| Formula | Symmetry | Theory | Calculated band gap [eV] | lab value |
|---|---|---|---|---|
| In7Cl9 | Pa-3 | HSE | 2.71 | - |
| Li3VO4 | Pmn21 | GW (G0W0@r2SCAN) | 7.00 | optical gap 3.87 eV (single crystal, UV-visible transmission edge) |
| Be$_{2}$AlSbTe$_{2}$ | Cc, no. 9 | G0W0 with spin-orbit coupling | 2.33 | - |
| Ba$_{2}$SnS$_{4}$ | P2$_{1}$/c, no. 14 | HSE | 3.02 | - |